Simulation summary

Crystal  Symmetry  Case  Method  Remark  Result  experiment
B2 MgAu  -  at 8 GPa  PBE  -  volume per atom 16.7 A^3/atom  MgAu (Pm-3m) at ambient pressure: volume 17.48 Å³/atom (diffraction)
BaSrHf2O6  I-42m  -  SevenNet-0 (machine-learned potential)  -  ΔH$_{f}$ -3.41 eV/atom  -
LuY$_{2}$Ni$_{3}$Sb$_{3}$  P3m1  +2% uniaxial deformation along [11$\bar{2}$0]  PBE  -  strain energy E$_{s}$ 3.400 meV atom⁻¹; σ$_{uniaxial}$ (tensile > 0) 2.607 GPa  -
α-Si3N4  P31c  -  r²SCAN  doubtful: it includes the strain energy of another functional's geometry  ΔH$_{f}$ -1.32 eV/atom  formation enthalpy -828.9 kJ/mol, or -1.227 eV/atom (α)
ThFe$_{2}$  Fd$\bar{3}$m  -  PBEsol  -  volume per atom 15.8 A^3/atom  ThFe2 (I4/mmm): volume 26.69 Å³/atom (diffraction)
bismuth oxyselenide  I4/mmm  -2.4% uniaxial deformation along [001]  HSE06@PBE  -  calculated minimum vertical band gap 2.145 eV  -
Nb8C5N  Cmmm  -1.5% biaxial strain in the (010) plane  PBE  -  density of states within about 0.4 eV of the Fermi energy 0.412 states/eV per atom  -
ordered Ge$_{0.25}$Si$_{0.75}$  P2/m  -2.4% (100) biaxial strain  Tersoff (force field)  -  volume per atom 19.9 A^3/atom  -
Pt$_{2}$Ge  P6$_{3}$/mmc  -  MACE-MPA-0 (machine-learned potential)  doubtful: it relaxed to a cell whose proportions differ from the given one's by over 8%  volume per atom 15.7 A^3/atom  -
LiLaMgP$_{2}$  Pmmm  -  WC  -  density of states within about 0.2 eV of the Fermi energy 0.309 states/eV per atom  -
ordered Ge$_{0.375}$Si$_{0.625}$  P3m1  -  PBEsol  -  calculated VBM–CBM gap 0.19 eV  -
V$_{4}$AlC$_{3}$ MAX phase  -  -  PBEsol  -  ΔH$_{f}$ -0.60 eV/atom  -
InGaAlAs$_{3}$  P3m1  [0001]–[11$\bar{2}$0] shear strain: +1.8%  HSE06@PBE  -  calculated minimum vertical band gap 0.885 eV  -
ordered Ge$_{0.5}$Sn$_{0.5}$MoTe$_{3}$  R3  (0001) biaxial strain, ε$_{∥}$ = -1.5%, ε$_{⊥}$ = 0  LDA  -  density of states within about 0.2 eV of the Fermi energy 1.278 states/eV per atom; largest local spin magnetic moment μ$_{spin}$ 0.000 Bohr magnetons  -
ordered W$_{0.5}$Mo$_{0.5}$Se$_{2}$  -  ultrathin sheet, +2% in-plane biaxial strain  PBEsol  -  ionization energy 5.35 eV  -
Na$_{3}$SbTe$_{4}$  Pm$\bar{3}$m  -  PBEsol  -  volume per atom 29.6 A^3/atom  -
Sr3TiRuO7  I4mm  -3% biaxial strain in the (110) plane  SevenNet-l3i5 (machine-learned potential)  -  volume per atom 12.9 A^3/atom  -
WCS  C2/m  at 5 GPa  PBE  -  volume per atom 11.7 A^3/atom  -
SnCdGe$_{2}$P$_{4}$  Cm  -  WC  doubtful: it includes the strain energy of another functional's geometry  ΔH$_{f}$ 0.21 eV/atom  -
Yb$_{3}$SnO  Pm$\bar{3}$m  -  HSE06  -  calculated VBM–CBM gap 0.00 eV  -
Cs$_{2}$Ti$_{4}$Cr$_{2}$O$_{13}$  C2/m  -  PBE+U  -  total magnetic moment per atom 0.19 μB per atom  -
MnWSb$_{2}$  P$\bar{3}$m1  -  LAK  doubtful  spin polarisation near the Fermi level -38.77 %  -
c-boron nitride  -  -  HSE06@PBE  -  calculated VBM–CBM gap 5.85 eV  band gap 6.4 eV (zincblende, 300 K)
ordered Ge$_{0.125}$Si$_{0.875}$  Pmm2  -  GFN1-xTB (tight binding)  -  lowest optical phonon frequency at Γ (imaginary shown as negative) 92.38 1/cm  -
beta-gallium sesquioxide  -  +2% (100) biaxial strain  PBEsol  -  strain energy E$_{s}$ 5.818 meV atom⁻¹; avg. in-plane stress (+ = tension) 4.492 GPa  -
In3Pb  Cmmm  -  r²SCAN  -  lowest optical phonon frequency at Γ (imaginary shown as negative) 15.89 1/cm  -
Y$_{2}$AuAgSb$_{4}$  P$\bar{4}$m2  -  r²SCAN  -  ΔH$_{f}$ -0.73 eV/atom  -
ordered HfS$_{0.5}$Se$_{1.5}$  P3m1  -1% (0001) biaxial strain  rev-vdW-DF2  -  strain energy E$_{s}$ 2.315 meV atom⁻¹; avg. in-plane stress (+ = tension) -1.538 GPa  -
WS2  P42/mnm  -  r²SCAN  doubtful: it includes the strain energy of another functional's geometry  ΔH$_{f}$ -0.47 eV/atom  WS2 (C7, P63/mmc): formation enthalpy -259.4 kJ/mol (298.15 K)
GeSi5  Imm2  +2% uniaxial strain along [001]  PBEsol  -  a-axis lattice constant 3.855 Å; lattice parameter b 11.55 Å; c-axis lattice parameter 5.585 Å; mass density 2.844 g/cm^3; average nearest-neighbor distance ⟨d$_{NN}$⟩ 2.368 Å; shortest Ge–neighbor distance in the first coordination shell 2.404 Å  -
CSi$_{3}$  P3m1  -1% (0001) biaxial strain  PBEsol  -  volume per atom 14.4 A^3/atom  -
NiCuAl2  P2/m  +1% biaxial strain in the (001) plane  PBEsol  -  calculated VBM–CBM gap 0.00 eV  -